{"formula": "In2AlSbAs2", "sg": "Cm", "xc": "PET-OMAD-S (machine-learned potential)", "Debye characteristic temperature from elastic data [K]": 240.0}
{"formula": "TiNb4Ru5", "sg": "P4/mmm", "xc": "PET-OMAD-S (machine-learned potential)", "E_f [eV per atom]": -0.29}
{"formula": "Ta3Nb3Zn4", "sg": "Amm2", "xc": "PBE", "mean atomic volume [Å3/atom]": 16.6}
{"formula": "Cr3B4", "sg": "Immm", "case": "+4.5% biaxial strain in the (100) plane, other dimensions held", "xc": "PET-MAD-S 1.6 (machine-learned potential)", "energy relative to the unstrained structure [meV/atom]": 62.63, "⟨σ∥⟩ (tension positive) [GPa]": 26.63}
{"formula": "AgIn2Sn2", "sg": "I4/mmm", "case": "+1% uniaxial strain along [110]", "xc": "PET-OMAD-S (machine-learned potential)", "energy relative to the unstrained structure [meV/atom]": 0.154, "σ_uniaxial (tensile > 0) [GPa]": 0.200}
{"formula": "NbP", "sg": "I41md", "xc": "PBE", "modulus of rigidity (Hill average) [GPa]": 109.1, "E_Hill [GPa]": 274.4, "elastic stiffness constant C11 [GPa]": 326.4, "elastic stiffness constant C12 [GPa]": 151.0, "elastic stiffness constant C13 [GPa]": 123.3, "elastic stiffness constant C33 [GPa]": 263.4, "experiment": "C11 = 350 GPa (tetragonal non-centrosymmetric, single crystal, 77 K, ultrasound pulse-echo), C33 = 270 GPa (tetragonal non-centrosymmetric, single crystal, 77 K, ultrasound pulse-echo)"}
{"formula": "Pd3Nb2Te8", "sg": "Pbam", "xc": "PBEsol", "mean atomic volume [Å3/atom]": 26.2}
{"formula": "SnSi3Ge4", "sg": "Cm", "case": "Cm order with 42% unlike pairs", "xc": "PBE", "mean atomic volume [Å3/atom]": 23.8}
{"formula": "PtWS4", "sg": "P2/m", "xc": "PET-OMAD-S (machine-learned potential)", "remark": "doubtful: it includes the strain energy of another functional's geometry", "E_f [eV per atom]": -0.37}
{"formula": "InGaAlP3", "sg": "P3m1", "case": "started as P3m1 (form 1)", "xc": "PBE", "mean atomic volume [Å3/atom]": 22.6}
{"formula": "GaSBr", "sg": "Pmmn", "xc": "revPBE+D3", "remark": "without LO-TO splitting", "top zone-centre optical mode [1/cm]": 334}
{"formula": "Sr2ZrPbO6", "sg": "P4/m", "case": "on the lattice of Sr2ZrSnO6", "xc": "PBEsol", "remark": "doubtful", "harmonic mean of the directional hole effective masses [m0]": 1.281}
{"formula": "Pd2Co3", "sg": "R-3m", "xc": "EAM (force field)", "min. optical phonon freq. at Γ (imag. as negative) [1/cm]": 62.69}
{"formula": "RbAu3S2", "sg": "C2/m", "xc": "PBE", "a [Å]": 20.68, "b lattice parameter [Å]": 4.456, "unit cell dimension c [Å]": 8.490, "density [g/cm^3]": 6.881, "mean NN distance [Å]": 2.510, "β (conventional cell) [°]": 113.9}
{"formula": "HfGeO4", "sg": "P-421m", "xc": "PBEsol", "bulk modulus B [GPa]": 223, "experiment": "HfGeO4 (I41/a): bulk modulus = 242 GPa"}
{"formula": "GeSnF4", "sg": "P4/nmm", "xc": "HSE06@PBE", "computed minimum direct band gap [eV]": 3.769}
{"formula": "NiAs2", "sg": "C2/c", "case": "+3% uniaxial strain along [001], other dimensions held", "xc": "PET-OMAD-S (machine-learned potential)", "remark": "without LO-TO splitting", "top zone-centre optical mode [1/cm]": 292}
{"formula": "Ba2ZrTiO6", "sg": "P4mm", "xc": "PBEsol", "E_f [eV per atom]": -3.31}
{"formula": "In4Ga3As7", "sg": "R3m", "xc": "r2SCAN", "remark": "doubtful: the gap is so narrow that the bands may be crossed or inverted", "computed E_gap [eV]": 0.10}
{"formula": "NbCd3", "sg": "Pm-3m", "xc": "PET-OMat-S (machine-learned potential)", "E_f [eV per atom]": 0.13}
{"formula": "BaMoO2S", "sg": "P4/mmm", "xc": "PBEsol", "E_f [eV per atom]": -1.87}
{"formula": "PdAu", "sg": "R-3m", "xc": "revPBE", "density of states within about 0.2 eV of the Fermi energy [states/eV per atom]": 0.631, "mean magnitude of the group velocity on the Fermi surface [10⁵ m/s]": 5.222}
{"formula": "HfZr3Nb2N6", "sg": "P3m1", "case": "+0.5% biaxial strain in the (0001) plane", "xc": "PET-OMat-S (machine-learned potential)", "energy relative to the unstrained structure [meV/atom]": 0.643, "⟨σ∥⟩ (tension positive) [GPa]": 1.730}
{"formula": "Si3GeN4SeO", "sg": "P1", "xc": "PBE", "mean atomic volume [Å3/atom]": 13.4}
{"formula": "4H-Ge", "xc": "GFN1-xTB (tight binding)", "mean atomic volume [Å3/atom]": 24.4, "experiment": "Ge (Fd-3m): volume = 22.64 Å³/atom (298 K, diffraction)"}
{"formula": "WVS4", "sg": "P-6m2", "case": "-1% biaxial strain in the (0001) plane", "xc": "PBE+D3(BJ)", "lattice strain Δd/d0 of the (0001) planes [%]": 0.275}
{"formula": "Sc2YAlO6", "sg": "P-6m2", "xc": "PBEsol", "mean atomic volume [Å3/atom]": 12.2}
{"formula": "L12 NiAu3", "xc": "PBEsol", "min. optical phonon freq. at Γ (imag. as negative) [1/cm]": 91.39}
{"formula": "Pb2Hg3Te5", "sg": "I-4m2", "xc": "PET-MAD-S 1.6 (machine-learned potential)", "mean atomic volume [Å3/atom]": 40.0}
{"formula": "Ta3WC2N2", "sg": "Cm", "case": "+1.2% biaxial strain in the (100) plane", "xc": "TPSS", "computed E_gap [eV]": 0.00}
{"formula": "HgGeSe2", "sg": "Pmn21", "case": "-2.4% biaxial strain in the (001) plane", "xc": "PET-MAD-S 1.6+D3(BJ) (machine-learned potential)", "remark": "doubtful: it relaxed to a cell whose proportions differ from the given one's by over 8%", "mean atomic volume [Å3/atom]": 23.8}
{"formula": "GeBi2S2Te2", "sg": "I-4m2", "case": "at 8 GPa", "xc": "PBEsol", "mean atomic volume [Å3/atom]": 24.0}